CrHfO₅ in C2/m, #12 by r²SCAN+rVV10 => volume 12.5 Å³/atom
N₅Nb₂ScZn in P-1, #2 by r²SCAN => volume 11.8 Å³/atom
AgMn(SeO4)2 in P-1 by HSE06 => volume 14.4 Å³/atom
AuBaInO₄ in C2/m, #12 by r²SCAN => volume 17.8 Å³/atom
MgBeS2 in Pmn21 by r²SCAN+rVV10 => volume 16.2 Å³/atom
Cu₃Sb₂ in P3, #143, no spin by r²SCAN+rVV10 => volume 18.9 Å³/atom
scandium orthoarsenate in I4₁md, #109 by r²SCAN => volume 10.6 Å³/atom
B₅BaNO₇ in P2₁, #4 by r²SCAN => volume 8.4 Å³/atom
Co₃NbP₂ in Pm, #6 by r²SCAN+rVV10 => volume 11.6 Å³/atom
antiperovskite Ce3AlN in Pm-3m by r²SCAN => volume 23.7 Å³/atom
Cu₉F₆₀Ta₁₀ in I4/m, #87 by r²SCAN+U => volume 24.5 Å³/atom
Al₈Fe₄Zr in I4/mmm, #139 by r²SCAN => volume 14.0 Å³/atom
Co2CuGe3 in P4/mmm by r²SCAN => volume 13.1 Å³/atom
tetragonal CoSe in P4/nmm by r²SCAN => volume 19.3 Å³/atom [experimental value: CoSe (P63/mmc): volume 15.12 Å³/atom (diffraction)]
Ni2NbO5 in Pbcn by r²SCAN+U => volume 10.6 Å³/atom
CoCuNiS₄Sn in P4/nmm, #129 by r²SCAN+rVV10 => volume 18.5 Å³/atom
LiGeO2 in Pccn by r²SCAN => volume 12.5 Å³/atom
Cu2NiF8 in Pbcn by r²SCAN+U => volume 10.6 Å³/atom
Pt2WO5 in C2/m by r²SCAN => volume 13.0 Å³/atom
ordered Sn₀.₂₅Ge₀.₅Si₀.₂₅ in Pna2₁, #33 by r²SCAN => volume 24.6 Å³/atom
zirconium(IV) oxide in P-6, #174, no spin by r²SCAN => volume 10.1 Å³/atom [experimental value: ZrO2 (P21/c): volume 11.74 Å³/atom (diffraction)]
CoGeLa in P4/nmm, #129 by r²SCAN => volume 21.2 Å³/atom [experimental value: volume 20.60 Å³/atom (diffraction)]
diplatinum trioxide in Ama2, #40 by r²SCAN => volume 12.9 Å³/atom
Hf7Si in Im-3m by r²SCAN => volume 20.9 Å³/atom